Computed values

Ga2AlAs2Sb in P3m1, trigonal
functional: PET-OMat-S (machine-learned potential)
volume: 25.7 Å^3/atom

CdMnS2 in R3m, rhombohedral
functional: PBE
remark: not the ground state
volume: 24.1 Å^3/atom

PdRu3 in Pm-3m, cubic
functional: PBEsol
volume: 13.6 Å^3/atom

GaAl5As3P3 in Pmm2, orthorhombic
functional: r²SCAN+D3(BJ)
volume: 21.4 Å^3/atom

GeSi2O6 in C222, orthorhombic
functional: r2SCAN
volume: 14.5 Å^3/atom

Si2CGe in P3m1
functional: PBEsol
volume: 15.7 Å^3/atom

NbSiC2 in P63mc, hexagonal
functional: PBEsol
volume: 12.2 Å^3/atom

cubic GeTe in Fm-3m, cubic
functional: MS2
volume: 25.5 Å^3/atom
lab value: volume = 26.81 Å³/atom (diffraction)

ordered Ga1.5Al0.5S3 in Cm, monoclinic
functional: PET-OMat-S+D3(BJ) (machine-learned potential)
volume: 18.9 Å^3/atom

Pd3AgCu2Sn2 in Pm
functional: PBE
volume: 16.4 Å^3/atom

tetragonal SrTiO3
functional: PBE
volume: 12.1 Å^3/atom
lab value: volume = 11.84 Å³/atom (diffraction)

ordered CdTe0.5S0.5 in P-4m2, tetragonal
functional: CHGNet 0.3.0+D3(BJ) (machine-learned potential)
volume: 29.8 Å^3/atom

Mo2CrWB16 in P-1, triclinic
functional: MACE-MPA-0 (machine-learned potential)
volume: 8.4 Å^3/atom

Ge4TeSe3 in R3m
functional: PBE
volume: 25.1 Å^3/atom

AgCoAl in I4mm, tetragonal
functional: r2SCAN
volume: 13.6 Å^3/atom

ordered In0.75Al0.25Te0.25Se0.75 in P3m1, trigonal
functional: PBE+D3(BJ)
volume: 29.8 Å^3/atom